First-principles data

Q: What does SevenNet-l3i5 (machine-learned potential) give for InCu7O4 (P2/m)?
A: The bulk elastic modulus is 64 GPa.

Q: What does LDA give for Sr3CdIrO6 (R-3c) (+1.6% biaxial strain in the (0001) plane)?
A: The lattice parameter a is 9.560 Å, the unit cell dimension c is 11.46 Å, the volumetric mass density is 7.291 g/cm³, the average nearest-neighbor distance ⟨d_NN⟩ is 2.168 Å, the shortest O–neighbor distance in the first coordination shell is 2.008 Å and the longest O–X distance (X = first-shell neighbor) is 2.008 Å.
As measured, unstrained Sr3CdIrO6 (R-3c) has a = 9.657 Å (powder).

Q: What does r2SCAN give for strontium cerate (SrCeO₃) (P3m1) ((0001) biaxial strain, ε = -1%)?
A: The hole effective mass m_h* harmonically averaged over directions is 3.268 m_0, the strain energy E_s is 2.374 meV per atom and the average in-plane normal stress (+ tensile, − compressive) is -2.518 GPa.

Task: estimate the PET-MAD-S 1.6 (machine-learned potential) result for α-quartz silica.
Answer: energy difference ΔE with respect to the C2/c phase -14.88 meV per atom

Task: estimate the PBE result for Ba2FeNbO6 (Pmm2).
Answer: cell volume per atom 13.9 Å3/atom

Q: What does r2SCAN give for Co₄Ni₃Cu (Pmmm)?
A: The magnetic moment is 1.19 μB per atom.

Task: estimate the LDA result for germanium (Ge).
Answer: modulus of rigidity (Hill average) 54.95 GPa, VRH Young's modulus 131.7 GPa, c11 127.7 GPa, c12 45.17 GPa and c44 66.55 GPa
Experiment gives it a shear modulus of 54.5 GPa (isotropic aggregate from single-crystal data), a Young's modulus of 131.6 GPa (isotropic aggregate from single-crystal data), a C11 of 129.2 GPa (single crystal, 293 K, ultrasonic), a C12 of 48 GPa (cubic, single crystal, 298 K) and a C44 of 66.7 GPa (diamond, 298 K).

Task: estimate the PBEsol result for HgCdTe₂ (R3m) (at the lattice parameters of HgZnTe₂) (remark: doubtful: the gap is so narrow that the bands may be crossed or inverted).
Answer: theoretical minimum direct energy gap 0.040 eV

Q: What does LDA give for Sr₂HfTiO₆ (P4/mmm) (remark: doubtful)?
A: The hole effective mass m_h* harmonically averaged over directions is 1.196 m_0.

Q: What does PBE give for zinc-blende boron phosphide (F4̄3m) (ε = -3% along [110], all other strain components zero) (remark: without LO-TO splitting)?
A: The highest phonon wavenumber at q = 0 (without LO–TO splitting) is 839 cm⁻¹.
When unstrained BP (zinc blende, F-43m) is measured, the highest zone-centre phonon is 794 cm⁻¹ (300 K, Raman scattering).

Q: What does PBE give for LaLuAl₂O₆ (R32) ((0001) biaxial strain, ε = +1%)?
A: The cell volume per atom is 10.8 Å3/atom.

Task: estimate the LDA result for RbW₂O₆ (Fd3̄m) ((001) biaxial strain, ε_∥ = +1.6%, ε_⊥ = 0).
Answer: average nearest-neighbor distance ⟨d_NN⟩ 2.072 Å, shortest O–neighbor distance in the first coordination shell 1.924 Å and longest O–X distance (X = first-shell neighbor) 1.937 Å

Task: estimate the PBE+D3(BJ) result for Mg₁₀GeBi (C2).
Answer: ΔH_f -0.04 eV atom⁻¹

Task: estimate the HSE06 result for Ba2HfZrO6 (P4/mmm).
Answer: theoretical E_gap 4.77 eV

Task: estimate the PBEsol result for Ba₂ZrTiO₆ (P4/mmm) ([001] axis strained uniaxially by -2%).
Answer: electron effective mass m* 0.58 m_0

Task: estimate the SevenNet-l3i5 (machine-learned potential) result for Ba₂ZrSnO₆ (Fm3̄m) ([001], [110] shear strain component = +1.2%).
Answer: strain energy E_s 0.570 meV per atom and stress in shear 1.015 GPa

Task: estimate the PBE result for Hf3MoSi4 (Pm).
Answer: avg. NN distance at the Hf site (7 neighbors) 2.732 Å

Task: estimate the MACE-MPA-0 (machine-learned potential) result for MnFeCo6 (P4/mmm) (at 3 GPa).
Answer: cell volume per atom 11.0 Å3/atom

Task: estimate the MACE-MPA-0 (machine-learned potential) result for LiIn (Pm3̄m).
Answer: cell volume per atom 19.5 Å3/atom
As measured, LiIn (Fd-3m) has a volume of 19.53 Å³/atom (diffraction).

Q: What does MS2 give for HfSnO4 (R-3m) (at 5 GPa)?
A: The theoretical minimum direct energy gap is 3.201 eV.

Q: What does LDA give for NaYAsBr (R3m) (at 4 gigapascals)?
A: The min. optical phonon freq. at Γ (imag. as negative) is 98.01 cm⁻¹.

Task: estimate the LDA result for tungsten trioxide (WO₃) (P4̄2₁m).
Answer: lattice parameter a 7.560 Å, unit cell dimension c 3.835 Å, volumetric mass density 7.026 g/cm³ and average nearest-neighbor distance ⟨d_NN⟩ 1.807 Å
When WO3 (P21/c) is measured, the density is 7.16 g/cm³ (crystalline, approximate).

Q: What does PBEsol give for HfZrVRe₃ (P6₃mc) ((0001) biaxial strain, ε = +1.5%)?
A: The cell volume per atom is 17.0 Å3/atom.

Task: estimate the HSE06 result for In3GaTe2Se2 (P3m1) (+1.5% biaxial strain in the (0001) plane, other dimensions held).
Answer: theoretical E_gap 0.65 eV

Task: estimate the MACE-MPA-0 (machine-learned potential) result for K₃CO₃F (R3̄c) ((101̄0) biaxial strain, ε = -1%).
Answer: cell volume per atom 16.9 Å3/atom
In the lab, unstrained K3CO3F (R-3c) shows a volume of 16.27 Å³/atom (diffraction).

Q: What does HSE06 give for WMoTe₄ (Pm)?
A: The theoretical E_gap is 0.00 eV.

Q: What does LDA give for SnGe₂S₃ (Cm) (remark: without LO-TO splitting)?
A: The highest phonon wavenumber at q = 0 (without LO–TO splitting) is 234 cm⁻¹.

Q: What does PBEsol give for lanthanum lutetium oxide (LaLuO₃) (P3̄m1) (remark: doubtful)?
A: The electron effective mass m* is 1.10 m_0.

Q: What does MACE-MPA-0 (machine-learned potential) give for AgMoO3 (Pm-3m)?
A: The min. optical phonon freq. at Γ (imag. as negative) is 75.86 cm⁻¹.

Task: estimate the PET-OMat-S+D3(BJ) (machine-learned potential) result for WSeTe (P-6m2) (+1% biaxial strain in the (0001) plane).
Answer: cell volume per atom 22.4 Å3/atom

Q: What does rev-vdW-DF2 give for Mo₄S₅SeTe₂ (Cm)?
A: The ΔH_f is -0.76 eV atom⁻¹.

Task: estimate the MEAM (force field) result for nickel (Ni) ((001) biaxial strain, ε = +0.75%).
Answer: cell volume per atom 11.0 Å3/atom
Measurements on unstrained Ni (Fm-3m) find a volume of 10.94 Å³/atom (diffraction).